Calculated properties

CdSn4Te5 (I4/mmm) by r2SCAN+SOC → theoretical band gap 0.00 eV
Ga2Ge2O7 (C2/c) by DFT (LDA) → theoretical band gap 2.62 eV
La2YNi (Pnma) by hybrid DFT (HSE06) → theoretical band gap 0.00 eV
MnSnPb (Ima2) by DFT (r2SCAN) → theoretical band gap 0.00 eV
plutonium triiodide (PuI3) (Cmcm) by HSE06+D3(BJ) (remark: doubtful) → theoretical band gap 1.91 eV
TaRhNiZn (I-4m2) by WC → theoretical band gap 0.00 eV
ordered Ir2Si0.25Ge0.75 (Pm) by r2SCAN+SOC → theoretical band gap 0.00 eV
MgHgZn2Te4 (P3m1), (11-20) surface, 8.8 Å film by hybrid DFT (HSE06) → theoretical band gap 2.39 eV
Ga2SeTe2 (Cc) by hybrid DFT (HSE06) → theoretical band gap 2.03 eV; vs lab value: Ga2SeTe2 (defect zincblende, vacancies without long-range order, F-43m): band gap 1.27 eV (optical transmission and reflectance)
SrIr2Si2(100) (I4/mmm), slab thickness = 12.3 Å by DFT (PBEsol) → theoretical band gap 0.00 eV
Co3PtNi2, (100) film, about 11 Å thick (on the ordered crystal's own axes) by hybrid DFT (HSE06) → theoretical band gap 0.00 eV
Mg2AgAlS4(100) (I-42m), slab thickness = 11.3 Å by hybrid DFT (HSE06) → theoretical band gap 2.52 eV
ordered BaAl0.75In0.25SnH (P3m1) by hybrid DFT (HSE06) → theoretical band gap 0.99 eV
16H polytype of cadmium iodide (P63mc), isolated sheet, 1 monolayer by rVV10 → theoretical band gap 2.25 eV; vs lab value: bulk CdI2 (phase not stated): band gap 3.5 eV
MgHg2Zn2Te5 (R3m) by MS0 → theoretical band gap 0.33 eV
Sr3Rh4Zn2, thin film exposing the (001) face, thickness: approx. 8 Å, indexing: ordered cell, substitution: Pt for outermost Rh by DFT (LDA) → theoretical band gap 0.00 eV
Zr2InN (P63/mmc) by SCAN+rVV10 → theoretical band gap 0.00 eV
Rb2CdF2Cl2(100) (I4/mmm), slab thickness = 11.4 Å by r2SCAN+D3(BJ)-ATM → theoretical band gap 4.28 eV
MnAu5In (P4/mmm) by DFT (LDA) → theoretical band gap 0.00 eV
ordered Rb0.5K0.5Br0.5I0.5 (P4/mmm) by DFT (LDA) → theoretical band gap 3.73 eV
CoPd2Al3(110) (P4/mmm), slab thickness = 8.2 Å by DFT (r2SCAN) → theoretical band gap 0.00 eV
IrRhZnAl(110) (F-43m), slab thickness = 4.2 Å by hybrid DFT (HSE06) → theoretical band gap 0.00 eV
Ca5Pd2(001) (C2/c), slab thickness = 11.3 Å by hybrid DFT (HSE06) → theoretical band gap 0.00 eV
BeZn3S2Se2(11-20) (R3m), slab thickness = 3.8 Å by hybrid DFT (HSE06) → theoretical band gap 4.03 eV